Calculated properties

We ran r²SCAN on the Y-Ru-Al compound Y3RuAl5 (P-62m) and found that its volume per atom is 20.5 Å^3/atom.
We ran r²SCAN on Ce2CoGe6 (cerium cobalt germanide) (Amm2) (remark: the magnetic order is undecided) and found that its maximum on-site magnetic moment is 0.86 Bohr magnetons, its magnetic polarization J is 0.01 T and its absolute DOS spin polarization at EF is 38 %.
When LiCd2InTe4 (lithium cadmium indium telluride) (I-42m) is calculated with HSE06, the heat of formation is -0.68 eV/atom.
We ran r²SCAN on the Sr-Ni compound SrNi2 (Fd-3m) and found that its maximum on-site magnetic moment is 0.16 Bohr magnetons, its magnetic polarization J is 0.06 T, its absolute DOS spin polarization at EF is 10 % and its magnetic energy difference ΔE = E_other − EFM (lowest-energy other order) is 1 meV per magnetic atom.
When KFeGeO4 (P321) is calculated with r²SCAN+U, the maximum on-site magnetic moment is 3.65 Bohr magnetons, the magnetic polarization J is 0.00 T and the magnetic energy difference ΔE = E_other − EFM (lowest-energy other order) is -290 meV per magnetic atom.
When HfCoInAl4 (P4/mmm) is calculated with r²SCAN, the heat of formation is -0.34 eV/atom.
When CaLa2PtO6 (P21/c) is calculated with r²SCAN+rVV10, the heat of formation is -2.83 eV/atom.
When Cs6Fe4O9 (cesium iron oxide) (C2) is calculated with r²SCAN, the computed min. direct gap is 2.54 eV.
When K2AgFeCl6 (potassium silver iron chloride) (P2_1/c) is calculated with r²SCAN+U+rVV10, the volume per atom is 24.4 Å^3/atom.
When KWMoO6 (potassium tungsten molybdenum oxide) (F-43m) is calculated with PBE, the ρ_calc is 5.87 g/cm3, the formation energy with respect to competing phases is 50 meV atom⁻¹, the E_coh is 5.90 eV/atom and the density of states at the Fermi level is 0.17 per eV per atom.
We ran r²SCAN on Li2MgS2 (lithium magnesium sulfide) (P3m1) and found that its volume per atom is 17.7 Å^3/atom.
We ran r²SCAN+rVV10 on PtThBr (P4/nmm) and found that its ρ_calc is 10.98 g/cm3 and its E_coh is 6.03 eV/atom.
When Cs2AlH3 (P63mc) is calculated with HSEsol, the computed min. direct gap is 2.15 eV, the ρ_calc is 3.15 g/cm3 and the formation energy with respect to competing phases is 37 meV atom⁻¹.
When the Lu-Cd-Al compound LuCdAl (P-6m2) is calculated with r²SCAN, the magnetization M is 0.00 μB per atom.
When La3Ir5Si (lanthanum iridium silicide) (C2/m) is calculated with PBE, the rigidity modulus is 48.2 GPa and the Young's modulus E is 131 GPa.
We ran r²SCAN on the Cr-Fe-Ni-Pt compound Cr2Fe3NiPt2 (Fmmm) and found that its magnetization M is 0.23 μB per atom.
When NaCrBr3 (sodium chromium bromide) (P-1) is calculated with r²SCAN+rVV10, the ρ_calc is 3.90 g/cm3, the formation energy with respect to competing phases is 41 meV atom⁻¹ and the E_coh is 3.14 eV/atom.
When VCr2B2C (Cmmm) is calculated with r²SCAN, the heat of formation is -0.48 eV/atom.
When corundum-type dititanium trioxide (R-3c) is calculated with r²SCAN+rVV10, the ρ_calc is 4.66 g/cm3, the formation energy with respect to competing phases is 19 meV atom⁻¹, the E_coh is 6.90 eV/atom and the density of states at the Fermi level is 0.22 per eV per atom. Experiment gives it a density of 4.53 g/cm³ (298 K) and a cohesive energy of 6.641 eV per atom (heats of formation).
We ran r²SCAN+U+rVV10 on MgMn2Cl6 (Pnnm) and found that its heat of formation is -1.79 eV/atom.
We ran r²SCAN on Ba2NbO3N (Cmcm) and found that its ρ_calc is 6.23 g/cm3, its formation energy with respect to competing phases is -41 meV atom⁻¹ and its E_coh is 6.06 eV/atom.
We ran r²SCAN+rVV10 on LiGa2BrCl6 (C2) and found that its ρ_calc is 2.64 g/cm3, its formation energy with respect to competing phases is 18 meV atom⁻¹ and its E_coh is 3.17 eV/atom.
We ran r²SCAN on the Li-Pt-Al compound LiPtAl2 (Fm-3m) and found that its volume per atom is 13.8 Å^3/atom. Experimentally, it has a volume of 13.44 Å³/atom (diffraction).
We ran r²SCAN+U on TlMoF4 (thallium molybdenum fluoride) (I4_1md) and found that its computed electronic band gap is 3.72 eV.